Calculated properties

Calculations on trigonal InAlB₂N₄ in P3m1, No. 156 (constrained to the GaAlB₂N₄ lattice) with PBE+D3(BJ) yield a mean nearest-neighbour distance of 1.786 Å and an average In-site bond length (3 nearest neighbors) of 2.409 Å.

Calculations on Cu2FeSe3 in P-6m2 with DFT-PBE (remark: not the ground state) yield a calculated density of 5.617 g/cc, a mean nearest-neighbour distance of 2.392 Å, a lattice parameter along the a axis of 4.036 Å, a c-axis lattice parameter of 17.59 Å and an average Fe-site bond length (4 nearest neighbors) of 2.428 Å.

Calculations on Mg2SiO4 in P-3m1 (-1.5% biaxial strain in the (10-10) plane) with DFT-PBEsol yield an E(ε) − E(0) of 3.938 meV/atom and a half-trace of the in-plane stress tensor (compression negative) of -4.058 GPa.

With DFT-PBEsol, we obtain for tetragonal Ba₂SrTi₃O₉ in P4/mmm, No. 123 (uniaxial strain ∥ [100]: -1.5%) (remark: doubtful) a hole eff. mass (directional harmonic avg.) of 1.198 m0.

With DFT-PBE, we obtain for monoclinic Cd₄SnSiO₈ in P2/m, No. 10 (constrained to the Zn₄SnSiO₈ lattice) a computed E_g of 1.3 eV.

Calculations on MnP-type NiGe ((001) plane strained biaxially by +0.8%) with PET-OMAD-S (machine-learned potential) yield a cell volume per atom of 13 A^3/atom. Experiment gives unstrained NiGe (Pnma) a volume of 13.40 Å³/atom (diffraction).

With DFT-PBEsol, we obtain for orthorhombic Ni₂AuIn₃ in Cccm, No. 66 (at 7.5 GPa) an electronic density of states near the Fermi level (within about 0.4 eV) of 0.420 states/eV per atom.

Calculations on orthorhombic In₂GaAlSb₄ in Pmm2, No. 25 with DFT-PBE (remark: doubtful: it includes the strain energy of another functional's geometry) yield a ΔE_f of -0.1 eV atom⁻¹.

With rev-vdW-DF2, we obtain for trigonal NbWS₂Se₂ in P3m1, No. 156 a lattice parameter along the a axis of 3.309 Å, a c-axis lattice parameter of 12.58 Å, a calculated density of 6.944 g/cc and a mean nearest-neighbour distance of 2.490 Å.

With DFT-PBEsol, we obtain for tetragonal Y₂Sc₅AlN₈ in P4/mmm, No. 123 a calculated density of 4.798 g/cc, a mean nearest-neighbour distance of 2.192 Å, a lattice parameter along the a axis of 4.574 Å, a c-axis lattice parameter of 8.962 Å and an average Al-site bond length (6 nearest neighbors) of 2.213 Å.

With PET-OMat-S (machine-learned potential), we obtain for orthorhombic Ni₆GeSi₅ in Pmm2, No. 25 ((001) plane strained biaxially by -1.2%) a cell volume per atom of 12 A^3/atom.

With DFT-PBE, we obtain for monoclinic Hf₂Zr₃TiN₆ in Cm, No. 8 ((001) plane strained biaxially by +0.5%) an electronic density of states near the Fermi level (within about 0.4 eV) of 0.349 states/eV per atom.

Calculations on triclinic Re₃S₄Cl in P1̄, No. 2 ((001) plane strained biaxially by -1.5%) with PBE+D3(BJ) yield an electron band mass of 2.71 m0.

Calculations on trigonal Ga₂AlN₃ in P3m1, No. 156 ((0001) plane strained biaxially by -0.75%) with HSE06@PBE yield a computed E_g of 3.7 eV. In experiments on Ga2AlN3 (alloy, P63mc), the band gap is 4.09 eV (film, photoluminescence peak).

With DFT-PBE, we obtain for tetragonal MnCoAl₂ in P4/mmm, No. 123 a cell volume per atom of 12 A^3/atom.

With HSE06@PBE, we obtain for Li2TaNbO6 in R-3 (+4.5% uniaxial strain along [0001], other dimensions held) a computed E_g of 4.5 eV.

Calculations on tetragonal CoCuAl₂ in P4/mmm, No. 123 with DFT-PBE yield a calculated density of 5.860 g/cc, a mean nearest-neighbour distance of 2.505 Å, a lattice parameter along the a axis of 2.893 Å, a c-axis lattice parameter of 5.974 Å and an average Cu-site bond length (8 nearest neighbors) of 2.592 Å.

Calculations on orthorhombic ordered Au₂S₀.₅Se₀.₅ in Amm2, No. 38 with PW91 (remark: doubtful: the gap is so narrow that the bands may be inverted) yield a hole eff. mass (directional harmonic avg.) of 0.134 m0.

With DFT-PBEsol, we obtain for cubic Eu₃Sb₅O₁₂ in I4̄3m, No. 217 a lattice parameter along the a axis of 10.84 Å, a calculated density of 6.561 g/cc and a mean nearest-neighbour distance of 2.040 Å. Experimentally, it has a = 11.036 Å (diffraction).

With revPBE+SOC, we obtain for a sheet of TaS2 a computed E_g of 0.0 eV.

Calculations on cubic perovskite LaTiO₃ with DFT-PBEsol yield a lattice parameter along the a axis of 3.912 Å, a calculated density of 6.512 g/cc and a mean nearest-neighbour distance of 2.118 Å. Experiment gives LaTiO3 (Pm-3m) a = 3.92 Å (diffraction).

Calculations on monoclinic ZnAl in Cm, No. 8 with MACE-MPA-0 (machine-learned potential) yield a cell volume per atom of 16 A^3/atom.

Calculations on rhombohedral MgScGaO₄ in R3m, No. 160 (uniaxial strain ∥ [0001]: +4.5%) with DFT-PBE yield an electron band mass of 0.40 m0.

Calculations on orthorhombic MgAlGaO₄ in Imma, No. 74 with DFT-PBEsol yield a ΔE_f of -2.7 eV atom⁻¹.